{"compound": "strontium cadmium yttrium telluride (SrCd2YTe4)", "space_group": "Imma, no. 74", "system": "Imma configuration, 46% heteroatomic pairs", "method": "r2SCAN-L", "remark": "doubtful: the average over energy may be far from the value at the Fermi level itself, and can even change the other way", "density of states within about 0.4 eV of the Fermi level [states/eV per atom]": 0.387}
{"compound": "CoNi2Sb8", "space_group": "P-1", "method": "LDA", "density of states within about 0.4 eV of the Fermi level [states/eV per atom]": 0.482}
{"compound": "hafnium iridium silicide (HfIrSi)", "space_group": "Pnma, no. 62", "method": "PBEsol", "density of states within about 0.4 eV of the Fermi level [states/eV per atom]": 0.505, "shear modulus (Hill average) [GPa]": 122.2, "Young's modulus (Hill average) [GPa]": 310.9, "Poisson's ratio (Hill average)": 0.273, "longitudinal speed of sound in a polycrystal [km/s]": 5.238, "transverse speed of sound in a polycrystal [km/s]": 2.928}
{"compound": "FePdB2", "space_group": "Imma", "system": "spins alternating (100) planes", "method": "r2SCAN", "density of states within about 0.4 eV of the Fermi level [states/eV per atom]": 0.460, "largest spin moment on one atom [μB]": 1.331}
{"compound": "SnCd7Se4Te4", "space_group": "Pm, no. 6", "method": "rev-vdW-DF2", "density of states within about 0.4 eV of the Fermi level [states/eV per atom]": 0.203}
{"compound": "magnesium cadmium lead oxide (Mg3CdPbO6)", "space_group": "R3m, no. 160", "method": "MS-B86bl", "density of states within about 0.4 eV of the Fermi level [states/eV per atom]": 0.375}
{"compound": "La4SbSe2S", "space_group": "Fmmm, no. 69", "method": "vdW-DF2", "density of states within about 0.4 eV of the Fermi level [states/eV per atom]": 0.640}
{"compound": "intermetallic NiSn4", "space_group": "P3121, no. 152", "system": "constrained to the IrSn4 lattice", "method": "BEEF-vdW", "density of states within about 0.4 eV of the Fermi level [states/eV per atom]": 0.482}
{"compound": "intermetallic Nb8AlCr3Mo4", "space_group": "Pm-3m, no. 221", "method": "r2SCAN", "density of states within about 0.4 eV of the Fermi level [states/eV per atom]": 0.893}
{"compound": "palladium aluminum antimonide (Pd6AlSb)", "space_group": "P4/mmm, no. 123", "method": "optB88-vdW", "density of states within about 0.4 eV of the Fermi level [states/eV per atom]": 0.462}
{"compound": "intermetallic LiZrPdGa", "space_group": "P-43m, no. 215", "method": "r2SCAN+rVV10", "density of states within about 0.4 eV of the Fermi level [states/eV per atom]": 0.258}
{"compound": "niobium vanadium nitride (Nb2VN3)", "space_group": "Cm, no. 8", "method": "r2SCAN", "density of states within about 0.4 eV of the Fermi level [states/eV per atom]": 0.259}
{"compound": "LaMn2GeSi", "space_group": "I4mm", "system": "spins alternating (100) planes", "method": "mBEEF", "density of states within about 0.4 eV of the Fermi level [states/eV per atom]": 0.479, "largest spin moment on one atom [μB]": 3.451}
{"compound": "FeO2Br", "space_group": "C2/m, no. 12", "method": "r2SCAN", "density of states within about 0.4 eV of the Fermi level [states/eV per atom]": 0.598, "largest spin moment on one atom [μB]": 4.027}
{"compound": "ZrTiIr4Cu2", "space_group": "P4/mmm", "system": "at 2 GPa", "method": "SOGGA", "density of states within about 0.4 eV of the Fermi level [states/eV per atom]": 0.728}
{"compound": "calcium silver tin arsenide (Ca3Ag2Sn2As4)", "space_group": "P-3m1, no. 164", "system": "+0.5% (0001) biaxial strain", "method": "rev-vdW-DF2", "density of states within about 0.4 eV of the Fermi level [states/eV per atom]": 0.163, "energy relative to the unstrained cell [meV/atom]": 0.427, "mean in-plane stress, positive in tension [GPa]": 0.668}
{"compound": "intermetallic MnPt2Cd", "space_group": "P4/mmm, no. 123", "method": "r2SCAN", "density of states within about 0.4 eV of the Fermi level [states/eV per atom]": 0.360, "largest spin moment on one atom [μB]": 4.148}
{"compound": "intermetallic Hf2MnCo3", "space_group": "P63/mmc, no. 194", "method": "HSE06", "remark": "not the ground state", "density of states within about 0.4 eV of the Fermi level [states/eV per atom]": 0.439, "spin polarisation near the Fermi level [%]": -0.44, "largest spin moment on one atom [μB]": 3.417}
{"compound": "tungsten palladium telluride (WPd5Te)", "space_group": "P4/mmm, no. 123", "method": "PBEsol", "density of states within about 0.4 eV of the Fermi level [states/eV per atom]": 0.803}
{"compound": "ordered MoVS0.5Te3.5", "space_group": "P3m1, no. 156", "system": "+1% [0001] uniaxial strain", "method": "r2SCAN+D3(BJ)", "density of states within about 0.4 eV of the Fermi level [states/eV per atom]": 0.321, "spin polarisation near the Fermi level [%]": 19.49, "largest spin moment on one atom [μB]": 1.194}
{"compound": "TiMo3S2Te6", "space_group": "P3m1, no. 156", "system": "at 1.5 GPa", "method": "LDA", "density of states within about 0.4 eV of the Fermi level [states/eV per atom]": 0.338}
{"compound": "bixbyite-type diiron trioxide", "method": "AM05", "density of states within about 0.4 eV of the Fermi level [states/eV per atom]": 1.264, "spin polarisation near the Fermi level [%]": -35.15, "largest spin moment on one atom [μB]": 3.648, "measured": "ordered moment = 4.02 μB (for Fe, 10 K, neutron powder diffraction)"}
{"compound": "La6As2SbBi3", "space_group": "C2/m, no. 12", "system": "+1% (010) biaxial strain", "method": "PBEsol", "density of states within about 0.4 eV of the Fermi level [states/eV per atom]": 0.241, "energy relative to the unstrained cell [meV/atom]": 2.106, "mean in-plane stress, positive in tension [GPa]": 1.038}
{"compound": "MgGeSbAs", "space_group": "Ama2, no. 40", "system": "C2 configuration, 58% heteroatomic pairs", "method": "MS2", "density of states within about 0.4 eV of the Fermi level [states/eV per atom]": 0.247}
{"compound": "cobalt iron bismuth oxide (CoFeBi2O8)", "space_group": "Cmmm, no. 65", "method": "PBEsol", "density of states within about 0.4 eV of the Fermi level [states/eV per atom]": 0.481, "spin polarisation near the Fermi level [%]": -47.31, "largest spin moment on one atom [μB]": 1.974}
{"compound": "Ni9Al2Si", "space_group": "P4/mmm", "system": "at 3 GPa", "method": "SCAN", "density of states within about 0.4 eV of the Fermi level [states/eV per atom]": 0.860}
{"compound": "TaNb2Co8Al", "space_group": "R3m", "system": "+1% uniaxial strain along [0001]", "method": "SCAN", "density of states within about 0.4 eV of the Fermi level [states/eV per atom]": 0.914, "spin polarisation near the Fermi level [%]": -3.60, "largest spin moment on one atom [μB]": 1.324}
{"compound": "intermetallic Y6Ir4AgAu", "space_group": "I4/mmm, no. 139", "system": "constrained to the Y6Cu4AgAu lattice", "method": "PBEsol", "density of states within about 0.4 eV of the Fermi level [states/eV per atom]": 0.585, "shear modulus (Hill average) [GPa]": 37.19, "Young's modulus (Hill average) [GPa]": 99.76, "elastic constant C11 [GPa]": 162.6, "elastic constant C12 [GPa]": 80.61, "elastic constant C13 [GPa]": 79.60}
{"compound": "ordered Hf0.25Zr0.5Ti0.25N", "space_group": "Fmmm, no. 69", "method": "r2SCAN+SOC", "density of states within about 0.4 eV of the Fermi level [states/eV per atom]": 0.355}
{"compound": "MgAg2SiTeSe3", "space_group": "Cc, no. 9", "method": "TASK", "density of states within about 0.4 eV of the Fermi level [states/eV per atom]": 0.346}
{"compound": "NbW2MoS8", "space_group": "P3m1", "method": "HSE12", "density of states within about 0.4 eV of the Fermi level [states/eV per atom]": 0.157}
{"compound": "Ta8Co2AlGa", "space_group": "P422", "system": "-2% biaxial strain in the (001) plane", "method": "HSE06", "density of states within about 0.4 eV of the Fermi level [states/eV per atom]": 0.557, "energy relative to the unstrained cell [meV/atom]": 19.13, "mean in-plane stress, positive in tension [GPa]": -9.575}